Va_Mg^{0} in ordered MgIn0.5Ga1.5O4 (space group R-3m) (28-atom cell) was studied in LDA, where its calculated maximum gap around the Fermi energy equals 2.588 eV and its calculated electronic gap between occupied and empty levels equals 0.000 eV.
Within GGA-PBE, AlNbO4 (space group Cmmm) (under +2% of biaxial strain in the (001) plane ({001} on the underlying tetragonal axes)) is found to have a calculated maximum gap around the Fermi energy of 1.383 eV and a calculated electronic gap between occupied and empty levels of 1.383 eV.
Experimentally, In0.5Ga0.5N (alloy, wurtzite, P63mc) has a band gap of 1.75 eV (film, 295 K, optical absorption). Cd substituting for Ga (site 1 of 3) in InGaN2 (space group Cm) (16.7% Cd) was studied in AM05, where its calculated maximum gap around the Fermi energy equals 0.355 eV and its calculated electronic gap between occupied and empty levels equals 0.000 eV.
Experimentally, SnSe2 (P-3m1) has a band gap of 1.02 eV. CdI2-type SnSe2 was studied in r2SCAN+D3(BJ), where its calculated maximum gap around the Fermi energy equals 0.917 eV and its calculated electronic gap between occupied and empty levels equals 0.917 eV.
Ge_i^{0} in ordered Sn0.5Ge0.25Si0.25O2 (space group C2) (24-atom cell) was studied in WC, where its calculated maximum gap around the Fermi energy equals 1.550 eV and its calculated electronic gap between occupied and empty levels equals 1.550 eV.
AgAuF4 (space group I4/mcm) was studied in r2SCAN+D4, where its calculated maximum gap around the Fermi energy equals 1.030 eV and its calculated electronic gap between occupied and empty levels equals 1.030 eV.
Pb_Ga (site 2 of 3) in ordered Ga1.5Al0.5S3 (space group R3) (1 in 9) was studied in r²SCAN (remark: doubtful), where its calculated maximum gap around the Fermi energy equals 0.476 eV.
In the lab, MoSe1.5Te0.5 (alloy, P63/mmc) shows an optical gap of 1.42 eV (1 layer, photoluminescence peak). ordered MoSe1.5Te0.5 (space group P3m1) (under -1.5% of biaxial strain in the (0001) plane) was studied in PBE0, where its calculated maximum gap around the Fermi energy equals 1.815 eV and its calculated electronic gap between occupied and empty levels equals 1.815 eV.
In experiments on undoped ZnGaInO4 (R-3m), the band gap is 3.5 eV (single crystal). Within GGA-PBEsol, Va_Ga^{0} in ZnGaInO4 (space group R3m) (28-atom cell) is found to have a calculated maximum gap around the Fermi energy of 1.355 eV and a calculated electronic gap between occupied and empty levels of 0.000 eV.
Experimentally, unstrained ZrO2 (phase not stated) has a band gap of 5.7 eV (approximate). Within mBJ, ZrO2 (space group Ccce) (under +1.5% of biaxial strain in the (110) plane) is found to have a calculated maximum gap around the Fermi energy of 4.925 eV and a calculated electronic gap between occupied and empty levels of 4.925 eV.
Experimentally, undoped MgBr2 (P-3m1) has a band gap of 8.2 eV. Within vdW-DF-cx, Te_Br in CdI2-type MgBr2 (under -0.5% of biaxial strain in the (0001) plane, 1 in 18) is found to have a calculated maximum gap around the Fermi energy of 3.636 eV and a calculated electronic gap between occupied and empty levels of 0.000 eV.
Within GGA-PBE, S substituting for Cl (13-fold site) in BaCaF2Cl2 (space group P4mm) (12.5% S) is found to have a calculated maximum gap around the Fermi energy of 4.352 eV and a calculated electronic gap between occupied and empty levels of 0.000 eV.